DFT results

DFT (r2SCAN) run on Ca2V2O7 [P-1], -1.5% uniaxial strain along [010] finished: V/N = 13.0 Å³/atom
SevenNet-0 (machine-learned potential) run on ZrC [P6/mmm] finished: V/N = 13.2 Å³/atom [measured: ZrC (Fm-3m): volume = 12.98 Å³/atom (298 K, diffraction)]
DFT (PBEsol) run on Ga4Al2As3P3 [P3m1] finished: V/N = 21.4 Å³/atom
PET-OMat-S (machine-learned potential) run on Pb3HgSe4 [P4/mmm] finished: V/N = 28.7 Å³/atom
r²SCAN+SOC run on ZrTiW2N2 [Amm2] finished: V/N = 13.2 Å³/atom
r²SCAN-L run on AgPt3 [Pmmm] finished: V/N = 16.1 Å³/atom [measured: AgPt3 (Pm-3m): volume = 14.83 Å³/atom (diffraction)]
PET-OMat-S (machine-learned potential) run on Y6TeS12 [R-3] finished: V/N = 24.0 Å³/atom
hybrid DFT (HSE06) run on Ta2Nb3VC3 [P3m1] finished: V/N = 13.3 Å³/atom
DFT (PBEsol) run on CsBaCO3F [P-6m2] finished: V/N = 19.3 Å³/atom
r²SCAN+rVV10 run on ordered Sn0.75Ge0.25Te [P3m1] finished: V/N = 34.4 Å³/atom
HISS+SOC run on Mg3Pt2ZnSi2 [P3m1] finished: V/N = 16.1 Å³/atom
EAM (force field) run on CoMoCu [P4/nmm] finished: V/N = 13.4 Å³/atom